DFT results

| Crystal | Space group | Case | experiment | Theory | Remark | Result |
|---|---|---|---|---|---|---|
| niccolite (AsNi) | - | - | a = 3.6, c = 5.01 Å (AsNi type), density 7.72 g/cm³ (hexagonal) | DFT (PBEsol) | - | lattice constant a 3.603 Å; lattice constant c 4.944 Å; density 7.984 g/cm³; mean distance to the nearest neighbour 2.420 Å |
| AlHf2O8V | No. 82 | - | - | PET-OMat-S (machine-learned potential) | - | elastic constant C11 379.9 GPa; elastic constant C12 165.2 GPa; elastic constant C13 124.6 GPa; elastic constant C33 303.1 GPa; elastic constant C44 33.83 GPa |
| MoS4W | No. 187 | at a pressure of 4 GPa | - | PBE+D3(BJ) | - | static dielectric constant 13.2 |
| InN4Sc2Y | No. 25 | (001) biaxial strain, ε∥ = +2%, ε⊥ = 0 | - | DFT (PBEsol) | - | calculated band gap 0.68 eV |
| CuAu-I ordered As2GaIn | - | - | - | PBEsol+D3(BJ) | - | volume 24.7 Å³ per atom |
| CdHgSe2 | No. 156 | at a pressure of 1 GPa | - | rev-vdW-DF2 | without LO-TO splitting | highest zone-center phonon frequency 180 cm⁻¹ |
| S2Se2TiW | No. 187 | - | - | DFT (PBE) | - | density of states within about 0.2 eV of the Fermi level 0.199 states/eV per atom |
| HfO8Ti2Zr | No. 82 | -2.4% isotropic strain within the (001) plane | - | DFT (PBE) | doubtful | energy relative to the unstrained cell 18.99 meV/atom |
| Mo6PbS4Se4 | No. 2 | - | - | GFN1-xTB (tight binding) | - | bulk modulus 66 GPa |
| NbO6Sr2Ti | No. 123 | - | - | DFT (PBEsol) | - | volume 12.4 Å³ per atom |
| Bi2FeO6Ru | No. 123 | - | - | HSE06 hybrid DFT | - | calculated band gap 0.00 eV |
| Co2NiO4Pb | No. 10 | - | - | r2SCAN meta-GGA | - | density of states within about 0.2 eV of the Fermi level 0.245 states/eV per atom |
| InS | - | sheet | - | r2SCAN meta-GGA | - | ionization potential 6.68 eV |
| Ge4Ni2PdPt | No. 6 | (001) biaxial strain, ε∥ = +2.4%, ε⊥ = 0 | - | DFT (PBE) | - | density of states within about 0.2 eV of the Fermi level 0.281 states/eV per atom |
| L12 Fe3Pt | No. 221 | +1.2% isotropic strain within the (001) plane | - | DFT (PBE) | - | calculated band gap 0.00 eV |
| EuHfNaO6W | No. 216 | - | - | DFT (PBEsol) | - | largest spin moment on one atom 6.725 μB |
| AlBN2 | Amm2 | - | - | MACE-MPA-0 (machine-learned potential) | doubtful: it includes the strain energy of another functional's geometry | formation energy -0.82 eV per atom |
| AlBi2Ga | No. 156 | - | - | PET-OMAD-S (machine-learned potential) | - | formation energy 0.09 eV per atom |
| spinel N4Sn3 | No. 227 | at a pressure of 12 GPa | - | GLLB-SC | doubtful | hole mass (harmonic mean over directions) 1.385 m_e |
| monoclinic OTi | - | +1% isotropic strain within the (001) plane | unstrained OTi (C2/m): volume 10.80 Å³/atom (diffraction) | SevenNet-l3i5 (machine-learned potential) | - | volume 11.0 Å³ per atom |
| Al2O3 | R-3 | -1% uniaxial strain along [0001] | unstrained Al2O3 (R-3c): volume 8.48 Å³/atom (diffraction) | PBE+D3(BJ) | - | volume 9.0 Å³ per atom |
| Co4HfSi4V | No. 65 | - | - | DFT (PBE) | - | density of states within about 0.2 eV of the Fermi level 0.591 states/eV per atom; spin polarisation near the Fermi level 11.43 %; largest spin moment on one atom 1.045 μB |
| vacancy-ordered double perovskite Rb2TiCl6 | Fm-3m | - | - | RPBE | - | calculated band gap 2.22 eV |
| CsCl-type AgLi | - | - | - | AM05 | - | bulk modulus 47 GPa |